Task: estimate the evGW0@PBEsol result for Sr₂Hf₂ZrO₈ in C2/m.
Answer: calculated smallest direct gap 6.704 eV

Task: estimate the MACE-MPA-0 (machine-learned potential) result for Rh₅Pd₄ in I4/mmm (remark: without LO-TO splitting).
Answer: highest zone-center phonon frequency 188 cm⁻¹

Task: estimate the DFT (PBEsol) result for ZrMoSn₂S₈ in C2/m.
Answer: density of states within about 0.4 eV of the Fermi level 0.455 states/eV per atom

Task: estimate the TASK result for Sr₃AsClBr₂ in P4/mmm (-0.5% biaxial strain in the (001) plane).
Answer: hole mass (harmonic mean over directions) 0.511 m_e

Task: estimate the HSE06 hybrid DFT result for Mg₂HfGeO₆ in R3.
Answer: lattice constant a 5.123 Å, lattice constant c 13.81 Å, density 6.278 g/cm³, mean distance to the nearest neighbour 1.949 Å, shortest distance from O to its first shell of neighbours 1.862 Å and longest distance from O to its first shell of neighbours 2.190 Å

Q: What does HSE06 hybrid DFT give for In₃AlNAs₃ in P3m1 (+2.4% biaxial strain in the (0001) plane)?
A: The calculated band gap is 0.0 eV.

Task: estimate the HSE06 hybrid DFT result for Hg₃PbTe₄ in P-43m.
Answer: volume 39 Å³ per atom

Q: What does r2SCAN+SOC give for Cu3W13 in Amm2?
A: The volume is 15 Å³ per atom.

Q: What does WC give for CrAl in Fd-3m (+3% biaxial strain in the (110) plane)?
A: The net magnetic moment is 0.0 μB per atom.

Task: estimate the DFT (PBEsol) result for Mn₂RuAuSb₂ in P-4m2 (+1% uniaxial strain along [110]).
Answer: mean transverse strain -0.418 %

Task: estimate the sX-LDA result for a two-dimensional (2D) nanosheet of Pb₂SeTe (on the lattice of Sn2SeTe).
Answer: calculated smallest direct gap 0.998 eV

Task: estimate the r2SCAN+rVV10 result for NbRu₅CoAl₅ in I-4m2 (at 9 GPa).
Answer: density of states within about 0.4 eV of the Fermi level 0.498 states/eV per atom

Measurements on Cd2Nb2O7 (Fd-3m) find a volume of 12.67 Å³/atom (diffraction).
Task: estimate the HSE06 hybrid DFT result for Cd2Nb2O7 in C2/m.
Answer: volume 16 Å³ per atom

Q: What does DFT-LDA give for Fe₂PtAgNi₄ in P4/mmm?
A: The volume is 12 Å³ per atom.

In experiments on CO2 (Pa-3) at ambient pressure, the volume is 14.82 Å³/atom (150 K, diffraction).
Task: estimate the PET-MAD-S 1.6+D3(BJ) (machine-learned potential) result for CO₂ in P4₂/mnm (at 1.5 GPa).
Answer: volume 13 Å³ per atom

Q: What does HSE06+BSE give for FrAgSnCl₂F₄ in C2 (-0.8% biaxial strain in the (001) plane)?
A: The binding energy of the lowest direct exciton is 1.989 eV.